Computed values

GW (G0W0@PBE) predicts that InGaAl2N4 (space group P-42m, no. 111) has a theoretical lowest direct band-gap energy E_dir of 3.073 eV. DFT (PBE) gives ordered Si0.5Ge0.5 (space group Pmna, no. 53) (+4.5% shear strain between [100] and [010]) a nearest-neighbor distance averaged over all atoms of 2.404 angstrom, a shortest center-to-vertex distance in the Ge coordination polyhedron of 2.433 angstrom and a maximum first-shell bond length around germanium of 2.484 angstrom. DFT (PBE) predicts that a 2D slab of ordered BiBr1.5I1.5 (+4.8% uniaxial strain in its plane, at right angles to a shortest lattice vector, other dimensions held) has a nearest-neighbor distance averaged over all atoms of 2.978 angstrom, an out-of-plane distance between the outermost atoms of 3.714 angstrom, a shortest center-to-vertex distance in the Br coordination polyhedron of 2.896 angstrom and a maximum first-shell bond length around bromine of 2.961 angstrom. DFT (PBEsol) predicts that SC16 gallium monoarsenide (remark: doubtful) has a Poisson's ratio (Hill) of 0.234. Experimentally, GaAs (F-43m) has a Poisson's ratio of 0.24. PET-OMat-S (machine-learned potential) predicts that ordered Ge1.5Sn1.5N4 (space group C2, no. 5) has a Voigt–Reuss–Hill shear modulus of 66.46 GPa, an E_VRH of 169.3 GPa, a Poisson's ratio (Hill) of 0.274, an empirical-model Hv of 10.04 GPa, a polycrystalline longitudinal sound velocity of 5.946 km/s and a transverse elastic wave velocity in the polycrystal of 3.319 km/s. rSCAN gives zinc-blende tungsten mononitride an atomic volume of 12.4 Å³/atom. In the lab, WN (P-6m2) shows a volume of 10.23 Å³/atom (diffraction). vdW-DF2 predicts that ordered InSb0.6As0.4 (space group I-4m2, no. 119) (-2.25% biaxial strain in the (001) plane) has a half-trace of the in-plane stress tensor (compression negative) of -1.063 GPa. DFT (PBEsol) gives Ba3ZrHf2O9 (space group P4/mmm, no. 123) (remark: doubtful) a direction-averaged hole mass m_h (harmonic mean) of 1.151 m0. PBE+D3(BJ) predicts that WMo3S8 (space group Pmm2) (-1.2% biaxial strain in the (010) plane) has a maximum first-shell bond length around tungsten of 2.397 angstrom and a relative change in the (010) interplanar spacing of 0.420 %. DFT (PBE) gives cubic perovskite rubidium trifluorozincate (space group Pm-3m, no. 221) (+0.5% biaxial strain in the (111) plane) an average electron effective mass of 0.42 m0. DFT (PBEsol) predicts that Hf3SiO8 (space group Fmm2, no. 42) (on the lattice of Hf3TiO8) has a nearest-neighbor distance averaged over all atoms of 1.894 angstrom and a mean Si-site bond distance (CN = 4) of 1.682 angstrom. DFT (PBE) gives a 2D slab of NbOBrI (+1.5% biaxial strain in its plane) an E_vac − E_VBM of 5.50 eV. DFT-LDA predicts that anatase hafnium(IV) oxide (remark: doubtful: it includes the strain energy of another functional's geometry) has an enthalpy of formation of -3.93 eV atom⁻¹. Experimentally, HfO2 (phase not stated) has a formation enthalpy of -271.5 kcal/mol, or -3.924 eV/atom (298 K). DFT (PBE) predicts that Ga2AlN3 (space group Cm, no. 8) (-0.75% biaxial strain in the (001) plane) has a ΔE vs. the undeformed cell of 1.484 meV atom⁻¹ and a half-trace of the in-plane stress tensor (compression negative) of -2.686 GPa. DFT (PBEsol) predicts that Sc2BN3 (space group P-3m1, no. 164) has a D(E) averaged from about 0.2 eV below to about 0.2 eV above E_F of 0.016 states/eV per atom. HSEsol predicts that SiC (space group P3m1) has a theoretical energy band gap of 2.62 eV. Experiment gives SiC (α, P63mc) a band gap of 3.02 eV (indirect).